Simulation summary

Formula; Symmetry; Case; Functional; Remark; Result; experiment
monoclinic HfZrF₈ (hafnium zirconium fluoride); #3; -; PET-MAD-S 1.6+D3(BJ) (machine-learned potential); without LO-TO splitting; highest optical phonon frequency at Γ 570 cm⁻¹; -
tetragonal La₂RuAlO₆ (lanthanum ruthenium aluminum oxide); #123; -; PBEsol; -; "near-Fermi-level density of states (DOS, window half-width ≈ 0.2 eV) 0.282 states/eV per atom; degree of spin polarisation around E_F 2.99 %; largest atomic spin magnetic moment 0.361 Bohr magnetons"; -
trigonal CsLi₃S₂ (cesium lithium sulfide); #164; -2% (0001) biaxial strain; r2SCAN; -; m_e* 0.44 mₑ; -
Ta2Cr2TiC5; I4/mmm; on the lattice of Ta2W2TiC5; LAK; -; "near-Fermi-level density of states (DOS, window half-width ≈ 0.2 eV) 0.339 states/eV per atom; degree of spin polarisation around E_F 57.27 %; largest atomic spin magnetic moment 2.572 Bohr magnetons"; -
NiAs-type nickel bismuthide; #194; +1% strain applied along the [0001] axis; LDA; without LO-TO splitting; highest optical phonon frequency at Γ 218 cm⁻¹; -
B2 nickel monoaluminide; #221; +2% strain applied along the [111] axis; EAM (force field); -; mean atomic volume 11.5 A^3/atom; unstrained NiAl (Pm-3m): volume 11.96 Å³/atom (diffraction)
rock-salt barium oxide; -; at 2 GPa; r2SCAN; -; calculated bandgap energy 2.30 eV; BaO (NaCl structure, Fm-3m) at ambient pressure: band gap 3.98 eV (2 K, direct, at X)
rhombohedral SnCu₃CdSiO₈; #160; -; r²SCAN+D3(BJ)-ATM; -; mean atomic volume 11.1 A^3/atom; -
tetragonal K₂SnBr₆ (potassium hexabromostannate); #128; -; PBE; -; mean atomic volume 35.5 A^3/atom; -
monoclinic Zr₃WSi₂Ge₂; #6; -; SevenNet-0 (machine-learned potential); without LO-TO splitting; highest optical phonon frequency at Γ 347 cm⁻¹; -
Ga8Te3Se3S2; Pm; -; PBE+D3; doubtful: it includes the strain energy of another functional's geometry; ΔH_f -0.53 eV per atom; -
WVS4; P-6m2; +3% biaxial strain in the (10-10) plane, other dimensions held; PBE+D3(BJ); -; "near-Fermi-level density of states (DOS, window half-width ≈ 0.2 eV) 0.270 states/eV per atom; degree of spin polarisation around E_F -44.60 %; largest atomic spin magnetic moment 0.677 Bohr magnetons; E(ε) − E(0) 12.98 meV per atom; average in-plane normal stress (+ tensile, − compressive) 3.759 GPa"; -
Sb2Ga2N3As; Cm; -; PET-OMAD-S (machine-learned potential); -; "polycrystalline shear modulus in the Voigt-Reuss-Hill approximation 25.52 GPa; polycrystalline Young's modulus (Hill) 61.73 GPa"; -
tetragonal K-Sr-Bi compound K₅Sr₂Bi₃; #139; -; PET-OMat-S (machine-learned potential); -; "polycrystalline shear modulus in the Voigt-Reuss-Hill approximation 8.38 GPa; polycrystalline Young's modulus (Hill) 20.95 GPa; elastic stiffness c11 25.52 GPa; elastic stiffness c12 9.91 GPa; elastic stiffness c13 8.51 GPa; elastic stiffness c33 21.67 GPa"; -
rhombohedral YInN₂ (yttrium indium nitride); #166; in the unit cell of ScInN₂; PBE; -; "average nearest-neighbor distance 2.300 Å; average nearest-neighbor distance at the 6-coordinate Y site 2.325 Å"; -
monoclinic ZnTiWO₆ (zinc titanium tungsten oxide); #8; -1% strain applied along the [100] axis; LDA; -; "E(ε) − E(0) 0.606 meV per atom; longitudinal stress in uniaxial tension (+) or compression (−) -1.515 GPa"; -